{"compound": "TaMnGe", "space_group": "P-62m", "system": "(10-10) surface, 11.1 Å film", "method": "GGA-PBEsol", "mean distance to the nearest neighbour [Å]": 2.470, "distance between the film's outermost nuclei [Å]": 9.949, "shortest distance between two atoms [Å]": 2.356}
{"compound": "CsLiMgS2", "space_group": "I-4m2", "system": "(100) face, film thickness 8.3 Å", "method": "PET-OMAD-S (machine-learned potential)", "surface energy [J/m2]": 0.5}
{"compound": "SiN2", "space_group": "Pa-3", "system": "Au substituting for Si, 1 in 8", "method": "r²SCAN", "lattice constant a [Å]": 4.522, "mean distance from the doped site to its 6 nearest neighbours [Å]": 2.083, "change in volume per atom [%]": 5.579}
{"compound": "InGa3N4", "space_group": "Pmm2", "system": "neutral Ga-on-In antisite, 32-atom cell", "experiment": "In0.25Ga0.75N (alloy, wurtzite, P63mc): band gap 2.71 eV (film, spectroscopic ellipsometry)", "method": "MS2", "computed widest gap near the Fermi level [eV]": 0.986, "computed gap between filled and empty levels [eV]": 0.986}
{"compound": "NiAgCu2In2", "space_group": "P3m1", "system": "(11-20) face, film thickness 4.4 Å", "method": "HISS", "computed band gap [eV]": 0.0}
{"compound": "ordered W0.5Mo0.5S0.5Se1.5", "system": "Nb_W defect in a sheet, on 1 of 6 sublattice sites", "method": "r²SCAN", "remark": "doubtful", "work function [eV]": 5.8}
{"compound": "Mg4RuRhIrAu", "space_group": "P2/m", "method": "PET-OMAD-S (machine-learned potential)", "shear modulus (Hill average) [GPa]": 59.82, "Young's modulus (Hill average) [GPa]": 154.7, "highest zone-centre vibration of the computed cell [cm⁻¹]": 336.4, "energy of mixing from Mg4Rh2IrAu and Mg4Ru2IrAu in the R-3m structure [meV/atom]": -1.868, "Poisson's ratio (Hill average)": 0.293, "longitudinal speed of sound in a polycrystal [km/s]": 4.633}
{"compound": "SbSeCl", "system": "Br_Cl defect in a sheet, on 1 of 12 sublattice sites", "method": "HSE", "remark": "doubtful: it includes the strain energy of another functional's geometry", "substitution energy [eV]": 0.2}
{"compound": "Nb13Au3", "space_group": "Pmmm", "method": "DFT-LDA", "density of states within about 0.4 eV of the Fermi level [states/eV per atom]": 1.065}
{"compound": "CaTiO3", "space_group": "R-3", "system": "(10-11) face, film thickness 17.4 Å", "experiment": "bulk CaTiO3 (perovskite): band gap 3.5 eV (approximate value)", "method": "DFT-LDA", "computed band gap [eV]": 3.6}
{"compound": "La2Zr2BiSb", "space_group": "Fmm2", "method": "GGA-PBEsol", "density of states within about 0.4 eV of the Fermi level [states/eV per atom]": 1.132, "shear modulus (Hill average) [GPa]": 31.90, "Young's modulus (Hill average) [GPa]": 83.84, "elastic constant C11 [GPa]": 102.8, "elastic constant C12 [GPa]": 66.11, "elastic constant C13 [GPa]": 53.03}
{"compound": "UO2Br", "system": "nanosheet", "method": "r²SCAN", "net moment [μB/atom]": 0.2}
{"compound": "TiGeTe4", "space_group": "Cmc2_1", "system": "nanosheet, 1 ML", "method": "rVV10", "energy of formation [eV/atom]": -0.2}
{"compound": "ordered Li2S0.5Se0.5", "space_group": "P4/mmm", "system": "(101) face, film thickness 6.7 Å", "method": "PET-OMat-S+D3(BJ) (machine-learned potential)", "surface energy [J/m2]": 0.6}
{"compound": "Lu2BiO2", "system": "(101)-oriented film, thickness: approx. 7 Å, indexing: ordered cell, substitution: Y for outermost Lu", "method": "HSE12+SOC", "computed band gap [eV]": 0.0}
{"compound": "ordered WS0.5Se1.5", "space_group": "Imm2", "system": "Li_i^{×} defect, 24 atoms/cell", "method": "HSE", "remark": "doubtful: the cells may differ in a second way, such as a distortion that only some of them made, so their differences needn't come from the stated change", "computed widest gap near the Fermi level [eV]": 1.243}
{"compound": "Ga5Al2Sb7", "space_group": "P1", "system": "Pb_Ga defect (site 1 of 3), on 1 of 10 sublattice sites", "method": "DFT-LDA", "remark": "doubtful: it includes the strain energy of another functional's geometry", "substitution energy [eV]": 1.1}
{"compound": "MnIr2Al3", "space_group": "P4/mmm", "method": "HSE12", "density of states within about 0.2 eV of the Fermi level [states/eV per atom]": 0.204, "spin polarisation near the Fermi level [%]": -48.98, "largest spin moment on one atom [μB]": 3.682}
{"compound": "Fe6CoNi5Pt2", "space_group": "Amm2", "method": "r²SCAN", "net moment [μB/atom]": 1.7}
{"compound": "Ga6AsP4Sb", "space_group": "P1", "method": "HSE", "computed band gap [eV]": 1.1}
{"compound": "ordered MoVS2.5Te1.5", "space_group": "Cm", "system": "Sb_Te defect (site 3 of 3), on 1 of 6 sublattice sites", "method": "BEEF-vdW", "density of states within about 0.4 eV of the Fermi level [states/eV per atom]": 0.530}
{"compound": "Sr2CuF6", "space_group": "Cmce", "system": "V_F^{×} defect (3-fold site), 36 atoms/cell", "method": "DD-r2SCANH", "computed gap between filled and empty levels [eV]": 5.699, "net spin moment of the cell [μB]": 3, "largest spin moment on one atom [μB]": 0.886}
{"compound": "Ti2Al5", "space_group": "P-1", "system": "N_i^{×} defect, 28 atoms/cell", "method": "GGA-PBEsol", "density of states within about 0.4 eV of the Fermi level [states/eV per atom]": 0.584}
{"compound": "TiNbMo6", "space_group": "Amm2", "method": "optB88-vdW", "density of states within about 0.4 eV of the Fermi level [states/eV per atom]": 0.635}